Computed values

r2SCAN meta-GGA gives MgAlB4 (P6/mmm) ((2,2) superlattice) an ab-plane electron-phonon resistivity at 300 K of 3.209 μΩ cm, a λe-ph of 0.365 and a mean free path of electrons at 300 K of 44.09 nm.

r2SCAN meta-GGA predicts that TaNb3TiN5 (P3m1) has an ab-plane electron-phonon resistivity at 300 K of 42.31 μΩ cm, a phonon-limited electrical resistivity ρc at 300 K of 152.6 μΩ cm, a λe-ph of 0.410 and a mean free path of electrons at 300 K of 8.769 nm.

r2SCAN meta-GGA gives Ag2IrNiCu2Al2 (P-4m2) an ab-plane electron-phonon resistivity at 300 K of 10.84 μΩ cm, a phonon-limited electrical resistivity ρc at 300 K of 6.652 μΩ cm, a λe-ph of 0.238 and a mean free path of electrons at 300 K of 13.99 nm.

r2SCAN meta-GGA gives ScPdAg (I4mm) (fixed ScAuAg cell) an ab-plane electron-phonon resistivity at 300 K of 17.89 μΩ cm, a phonon-limited electrical resistivity ρc at 300 K of 13.92 μΩ cm, a λe-ph of 0.265 and a mean free path of electrons at 300 K of 8.779 nm.

DFT (PBEsol) gives SrMg2PtCd (I4mm) (fixed SrMg2PtIn cell) an ab-plane electron-phonon resistivity at 300 K of 15.42 μΩ cm, a phonon-limited electrical resistivity ρc at 300 K of 13.79 μΩ cm, a λe-ph of 0.322 and a mean free path of electrons at 300 K of 10.46 nm.

r2SCAN meta-GGA gives Ta2SiC (P6_3/mmc) (fixed Ta2GaC cell) an ab-plane electron-phonon resistivity at 300 K of 21.79 μΩ cm, a phonon-limited electrical resistivity ρc at 300 K of 39.35 μΩ cm, a λe-ph of 0.900 and a mean free path of electrons at 300 K of 3.925 nm.

DFT (PBEsol) predicts that Nb2GaC (niobium gallium carbide) (R3m) has an ab-plane electron-phonon resistivity at 300 K of 12.96 μΩ cm, a phonon-limited electrical resistivity ρc at 300 K of 65.33 μΩ cm, a λe-ph of 0.341 and a mean free path of electrons at 300 K of 8.060 nm.

r2SCAN meta-GGA gives Lu2PtAl3 (R-3m) (fixed La2PtAl3 cell) an ab-plane electron-phonon resistivity at 300 K of 42.20 μΩ cm, a phonon-limited electrical resistivity ρc at 300 K of 32.84 μΩ cm, a λe-ph of 0.733 and a mean free path of electrons at 300 K of 3.630 nm.

r2SCAN meta-GGA predicts that W2SiP (P4mm) has an ab-plane electron-phonon resistivity at 300 K of 12.58 μΩ cm, a phonon-limited electrical resistivity ρc at 300 K of 11.41 μΩ cm, a λe-ph of 0.293 and a mean free path of electrons at 300 K of 11.83 nm.

r2SCAN meta-GGA predicts that IrCuAl4 (I422) has an ab-plane electron-phonon resistivity at 300 K of 16.55 μΩ cm, a phonon-limited electrical resistivity ρc at 300 K of 27.35 μΩ cm, a λe-ph of 0.554 and a mean free path of electrons at 300 K of 6.673 nm.

In the lab, unstrained LaNi2P2 (I4/mmm) shows a resistivity of 152 μΩ cm (polycrystal, 300 K, four-probe ac). DFT (PBEsol) predicts that LaNi2P2 (I4/mmm) (under biaxial strain of +2% in the (001) plane) has an ab-plane electron-phonon resistivity at 300 K of 35.77 μΩ cm, a phonon-limited electrical resistivity ρc at 300 K of 21.12 μΩ cm, a λe-ph of 0.478 and a mean free path of electrons at 300 K of 6.672 nm.

r2SCAN meta-GGA predicts that Zr6Ga2Al (P-62m) has an ab-plane electron-phonon resistivity at 300 K of 174.8 μΩ cm, a phonon-limited electrical resistivity ρc at 300 K of 67.42 μΩ cm, a λe-ph of 0.765 and a mean free path of electrons at 300 K of 1.542 nm.